r2SCAN+rVV10 gives tetragonal CuBe2GaTe4 (I-4, No. 82) a shear elastic modulus of 35 GPa and a Young's modulus (Y) of 88 GPa.
GGA-PBEsol predicts that tetragonal Sc3Mo4 (I4/mmm, No. 139) has a shear elastic modulus of 61 GPa and a Young's modulus (Y) of 156 GPa.
r²SCAN predicts that W3B2 (I41/amd) has a shear elastic modulus of 196 GPa and a Young's modulus (Y) of 495 GPa.
r²SCAN predicts that orthorhombic Sr2Si (Pnma, No. 62) has a shear elastic modulus of 19 GPa and a Young's modulus (Y) of 47 GPa.
r2SCAN+U predicts that tetragonal Mo2O5 (I-4, No. 82) has a shear elastic modulus of 56 GPa and a Young's modulus (Y) of 148 GPa.
r²SCAN predicts that monoclinic Cu3In2GaSe6 (C2, No. 5) has a shear elastic modulus of 26 GPa and a Young's modulus (Y) of 68 GPa.
r²SCAN predicts that orthorhombic ordered TiSn1.5Si0.5 (Pmma, No. 51) has a shear elastic modulus of 50 GPa and a Young's modulus (Y) of 127 GPa.
GGA-PBEsol predicts that B2 NiAl (Pm-3m, No. 221) has a shear elastic modulus of 80 GPa and a Young's modulus (Y) of 208 GPa. As measured, it has a shear modulus of 70 GPa (single crystal, aggregate average of measured single-crystal constants) and a Young's modulus of 188 GPa (B2, polycrystal, 298 K, stoichiometric).